SevenNet-0+D3(BJ) (machine-learned potential) gives rock salt sodium chloride (remark: without LO-TO splitting) a highest Γ-point phonon frequency of 170 cm^-1. Experiment gives NaCl (Fm-3m) a highest zone-centre phonon of 164 cm⁻¹ (film, far-infrared transmission).

DFT-PBEsol gives ZnAl2O4 spinel in Fd-3m (remark: without LO-TO splitting) a highest Γ-point phonon frequency of 754 cm^-1. In experiments on ZnAl2O4 (Fd-3m), the highest zone-centre phonon is 758 cm⁻¹ (single crystal, Raman).

DFT-PBEsol gives wurtzite AlN in P63mc (at 3 GPa) (remark: without LO-TO splitting) a highest Γ-point phonon frequency of 727 cm^-1. Measurements on AlN (F-43m) find a highest zone-centre phonon of 646 cm⁻¹ (film, infrared spectroscopic ellipsometry).

DFT-r2SCAN predicts that alpha-Sn in Fd-3m (+3% biaxial strain in the (001) plane) (remark: without LO-TO splitting) has a highest Γ-point phonon frequency of 180 cm^-1. In the lab, Sn (diamond cubic (alpha-Sn), Fd-3m) shows a highest zone-centre phonon of 198 cm⁻¹ (film, 300 K, Raman spectroscopy).

DFT-r2SCAN gives TiVCN in P3m1, trigonal (remark: without LO-TO splitting) a highest Γ-point phonon frequency of 745 cm^-1.

SevenNet-0 (machine-learned potential) gives TaCo2Al in P4/mmm, tetragonal (remark: without LO-TO splitting) a highest Γ-point phonon frequency of 244 cm^-1.

DFT-PBEsol predicts that ε-iron monosilicide in P2_13, cubic (pressurized to 4 GPa) (remark: without LO-TO splitting) has a highest Γ-point phonon frequency of 493 cm^-1. As measured, FeSi (cubic B20, P213) at ambient pressure has a highest zone-centre phonon of 436 cm⁻¹ (Raman scattering).

DFT-PBEsol predicts that WSiC2 in R3m, rhombohedral (remark: without LO-TO splitting) has a highest Γ-point phonon frequency of 781 cm^-1.